Simulation summary

Calculations on CoPd3GeSi3 [Pm] with DFT-PBEsol yield a density of states N(E) averaged over approximately E$_{F}$ ± 0.2 eV of 0.284 states/eV per atom.

Calculations on w-AlN (-0.75% biaxial strain in the (0001) plane) with MEAM (force field) yield a cell volume per atom of 10 Å³ per atom. In the lab, unstrained AlN (P63mc) shows a volume of 10.43 Å³/atom (diffraction).

With revPBE+D3(BJ), we obtain for Be$_{3}$NBi [Pmmm] a density of states N(E) averaged over approximately E$_{F}$ ± 0.2 eV of 0.282 states/eV per atom.

With Stillinger-Weber (force field), we obtain for ordered Cd$_{0.5}$Hg$_{0.5}$Se [P3m1] (+1% biaxial strain in the (0001) plane) a strain energy of 1.688 meV atom⁻¹ and a mean in-plane normal stress in the tension-positive convention of 0.966 GPa.

With PET-MAD-S 1.6 (machine-learned potential), we obtain for SnCsI$_{2}$Br perovskite [P4/mmm] (-0.75% uniaxial strain along [100]) a lowest ω$_{opt}$(Γ) (< 0 if imaginary) of 11.64 cm⁻¹.

With DFT-PBEsol, we obtain for Ga$_{4}$Ni$_{3}$Pt [Cmmm] a cell volume per atom of 13 Å³ per atom.

Calculations on TiSnO$_{2}$Se [Pmm2] (at 10 GPa) with DFT-PBEsol yield a cell volume per atom of 15 Å³ per atom.

With PBE+rVV10L, we obtain for SnPbO$_{2}$ [Cmc2$_{1}$] (at 3 GPa) (remark: doubtful: the k-points may have missed a band edge, or a crossing of bands) an electron effective mass m* of 0.23 m₀.

Calculations on 2H-CuScO$_{2}$ [P6$_{3}$/mmc] (-0.8% biaxial strain in the (0001) plane) with DFT-PBE yield a strain energy of 1.347 meV atom⁻¹ and a mean in-plane normal stress in the tension-positive convention of -1.799 GPa.

With DFT-r2SCAN, we obtain for GaIn$_{3}$SbP$_{3}$ [R3m] (-1% biaxial strain in the (0001) plane) a cell volume per atom of 26 Å³ per atom.

With DFT-PBE, we obtain for In2TeS [R-3m] a formation enthalpy of -0.3 eV/atom.

With DFT-PBE, we obtain for Ge$_{2}$SiN$_{4}$ [Imma] (-1% biaxial strain in the (001) plane) a lattice parameter a of 5.678 Å, a unit-cell parameter b of 5.707 Å, a unit cell dimension c of 8.203 Å, a mass density of 5.731 g/cm³, a mean NN distance of 1.906 Å and a shortest Ge–X distance (X in the first shell) of 1.881 Å.